Calculated properties

1. bcc Rb: r2SCAN, at 300 K with vibrations cell volume per atom 100.1 Å³/atom [observed: volume = 88.14 Å³/atom (77 K, diffraction)]
2. HfAu2 (I4/mmm, #139): optB86b-vdW cell volume per atom 18.3 Å³/atom
3. WAl4 (Cm, #8): OFR2 total magnetic moment per atom 0.00 μ_B/atom
4. delta-AuSn (P6_3/mmc, #194): r²SCAN cell volume per atom 23.1 Å³/atom [observed: volume = 22.35 Å³/atom (diffraction)]
5. cubic CdSe (F-43m, #216): vdW-DF-cx isotropic shear modulus 13.7 GPa, Young's modulus of a randomly oriented polycrystal 37.7 GPa, ν (polycrystalline) 0.376, elastic constant C11 60.8 GPa, elastic constant C12 45.6 GPa, elastic constant C13 45.6 GPa [observed: CdSe (F-43m): Young's modulus = 53 GPa (film, on GaSb (211)B substrate, nanoindentation); CdSe (P63mc): shear modulus = 15.3 GPa, Poisson's ratio = 0.37]
6. zinc blende ZnS (F-43m, #216): r2SCAN+D3 ε_inf 5.43 [observed: electronic permittivity = 5.14 (zincblende)]
7. B2 LuIr (Pm-3m): HSEsol total magnetic moment per atom 0.00 μ_B/atom
8. Rb2CuCl4 (Cmce, #64): vdW-DF2 total magnetic moment per atom 0.14 μ_B/atom